[DFT (r2SCAN)] SrB2C2 (I4/mcm), no spin: V/N = 12 Å³/atom
[DFT (r2SCAN)] orthorhombic Ga3TaZn5 (Cmcm): V/N = 15 Å³/atom
[hybrid DFT (HSE06)] cubic tin selenide (SnSe) (Pm-3m): V/N = 24 Å³/atom [experiment: SnSe (Fm-3m): volume 27.27 Å³/atom (diffraction)]
[r2SCAN+D4] C7H5N3S2 (P1): V/N = 13 Å³/atom
[r2SCAN+rVV10] hexagonal Br2CsO2Ta (P-62m): V/N = 25 Å³/atom
[r2SCAN+U] monoclinic CoO6SrTe2 (P2_1/c): V/N = 15 Å³/atom
[DFT (r2SCAN)] cubic KO3Pa (Pm-3m): V/N = 17 Å³/atom
[DFT (r2SCAN)] tetragonal Co9Si4Y (I4/mcm): V/N = 12 Å³/atom